Calculations on Cd1 Fe2 O6 Sr3 in C2/m, no. 12 with vdW-DF-cx yield a volume of 14 Å³/atom.
Calculations on O8 Sn3 Zr1 in I-42m, no. 121 with MACE-MPA-0 (machine-learned potential) yield a volume of 12 Å³/atom.
Experimentally, Pt2Si (I4/mmm) has a volume of 15.49 Å³/atom (diffraction). Calculations on tetragonal Pt2Si with revPBE yield a volume of 16 Å³/atom.
Calculations on Hg5 Se2 Te3 in C2, no. 5 with PET-OMat-S+D3(BJ) (machine-learned potential) yield a volume of 33 Å³/atom.
Calculations on F2 I2 K1 Y1 in R3m, no. 160 with PET-MAD-S 1.6+D3(BJ) (machine-learned potential) yield a volume of 27 Å³/atom.
Calculations on Co2NiPtB2 in Fmm2 with PET-OMat-S (machine-learned potential) yield a volume of 10 Å³/atom.
With PET-OMat-S+D3(BJ) (machine-learned potential), we obtain for Al2 As3 Ga1 in Imm2, no. 44 a volume of 23 Å³/atom.
In the lab, SnTe (Fm-3m) shows a volume of 31.55 Å³/atom (diffraction). With DFT-PBEsol, we obtain for rock-salt SnTe a volume of 31 Å³/atom.
When B1 N1 (F-43m) is measured, the volume is 5.91 Å³/atom (diffraction). With rev-vdW-DF2, we obtain for B1 N1 in P-6m2, no. 187 a volume of 9 Å³/atom.
When Cu2 S3 Sn1 (Cc) is measured, the volume is 20.11 Å³/atom (diffraction). Calculations on Cu2 S3 Sn1 in Cc, no. 9 with DFT (LDA) yield a volume of 19 Å³/atom.
With DFT-PBEsol, we obtain for B3 P2 Sb1 in I-4m2, no. 119 a volume of 13 Å³/atom.
With DFT-PBE, we obtain for layered perovskite Sr2MoO4 in I4/mmm, no. 139 a volume of 14 Å³/atom.
Calculations on Al2 C1 O1 in P-6m2, no. 187 with SevenNet-0 (machine-learned potential) yield a volume of 11 Å³/atom.
With PET-MAD-S 1.6 (machine-learned potential), we obtain for phenacite-type Ge3N4 a volume of 12 Å³/atom.
With SevenNet-0 (machine-learned potential), we obtain for Ni1 Pt1 Si2 in Pmc21, no. 26 a volume of 14 Å³/atom.
With MACE-MPA-0 (machine-learned potential), we obtain for Ni2 Rh3 in C2/m, no. 12 a volume of 13 Å³/atom.